Calculated properties

SCAN gives cubic aluminium fluoride (ε_[001] = +3%, uniaxial) a volume per atom of 11.8 A^3/atom. When unstrained AlF3 (R-3c) is measured, the volume is 10.92 Å³/atom (diffraction). PET-OMAD-S (machine-learned potential) gives Cu6Al5 (C2/c) (+2% biaxial strain in the (001) plane) a volume per atom of 14.4 A^3/atom.